When trigonal ScGeBi3Se7 (space group No. 156) is calculated with GW (G₀W₀@PBE), the calculated smallest direct gap is 0.964 eV.
We ran PBE on monoclinic Sr2Ge2As3Cl3 (space group No. 8) (remark: doubtful: the gap is so narrow that the bands may be crossed or inverted) and found that its calculated smallest direct gap is 0.249 eV.
When trigonal InAl2N3 (space group No. 156) is calculated with HSE06@PBE, the calculated smallest direct gap is 2.432 eV.
When a 2D slab of copper(I) iodide (+1.5% uniaxial strain in its plane, at right angles to a shortest lattice vector) is calculated with PBEsol, the calculated smallest direct gap is 2.045 eV.
We ran LDA on tetragonal Rb2CsScF6 (space group No. 87) (+1.2% biaxial strain in the (110) plane) and found that its calculated smallest direct gap is 5.900 eV.
We ran PBE on monoclinic InCu7O4 (space group No. 12) (+0.75% biaxial strain in the (001) plane) and found that its calculated smallest direct gap is 0.660 eV.
We ran HSE06@PBE on rhombohedral boron subphosphide (space group No. 166) and found that its calculated smallest direct gap is 3.489 eV.
We ran HSEsol on trigonal ordered Cd0.5Zn0.5S0.75Se0.25 (space group No. 156) and found that its calculated smallest direct gap is 1.532 eV.
We ran HSE06@PBE on a sheet of W2MoS4Se2 and found that its calculated smallest direct gap is 2.361 eV.
When rock-salt aluminum nitride (at 3 GPa) is calculated with GW (G₀W₀@PBE), the calculated smallest direct gap is 7.358 eV. Experiment gives AlN (F-43m) a smallest direct gap of 5.93 eV (film, spectroscopic ellipsometry).
We ran PBE on tetragonal ordered PbZr0.5Ti0.5O3 (space group No. 99) (-1.5% biaxial strain in the (001) plane) and found that its calculated smallest direct gap is 2.735 eV.
We ran HSE06 on cubic indium nitride and found that its calculated smallest direct gap is 0.369 eV. When it is measured, the band gap is 0.61 eV (zincblende, direct).
We ran HSE06@PBE on Ga2AlSbAs2 (space group Cm) (+1% biaxial strain in the (001) plane) and found that its calculated smallest direct gap is 1.194 eV.
When a 2D slab of tin diselenide is calculated with WC, the calculated smallest direct gap is 1.093 eV.
We ran GW (G₀W₀@PBE) on cubic ordered Sc0.25Al0.75N (space group No. 215) and found that its calculated smallest direct gap is 4.749 eV.
When Ge3SiO8 (space group Immm) is calculated with PBE, the calculated smallest direct gap is 1.947 eV.